Calculated properties

* δ-GaSe (space group P6₃mc), start: r²SCAN: G0W0 from r2SCAN smallest vertical quasi-particle gap at the G₀W₀ level with an r²SCAN reference 2.21 eV, difference between the direct and fundamental band gaps (G0W0 from r2SCAN) 0.00 eV [expt.: GaSe (P63mc): band gap = 3.5 eV (film, 1 layer, 77 K, scanning tunnelling spectroscopy)]